With PBE+D3(BJ), we obtain for BiGa2SbTe6 in Pm ([010] axis strained uniaxially by -2.25%) a cell parameter a of 7.296 Å, a cell length b of 4.022 Å, a unit-cell edge length c of 10.12 Å, a density of 7.108 g/cm3, a nearest-neighbor distance averaged over all atoms of 2.874 Å and a minimum first-shell distance around Te of 2.769 Å.
Calculations on MnO3Sn in R3c ((0001) biaxial strain, ε = -4.5%) with DFT-PBEsol yield a cell parameter a of 5.126 Å, a unit-cell edge length c of 14.86 Å, a density of 6.530 g/cm3, a nearest-neighbor distance averaged over all atoms of 2.024 Å, a minimum first-shell distance around Sn of 2.036 Å and a longest Sn bond length in the first coordination shell of 2.123 Å.
With PBE+D3(BJ), we obtain for BiTe4V in P-6m2 a cell parameter a of 3.630 Å, a unit-cell edge length c of 14.26 Å, a density of 7.859 g/cm3 and a nearest-neighbor distance averaged over all atoms of 2.927 Å.
Experiment gives PtSi (Pnma) a = 5.595, b = 3.603, c = 5.932 Å (diffraction, on the paper's own axes) and a density of 12.4 g/cm³ (MnP type). With DFT-PBE, we obtain for orthorhombic PtSi in Pnma a cell parameter a of 5.654 Å, a cell length b of 3.630 Å, a unit-cell edge length c of 5.996 Å, a density of 12.04 g/cm3, a nearest-neighbor distance averaged over all atoms of 2.437 Å and a minimum first-shell distance around Si of 2.437 Å.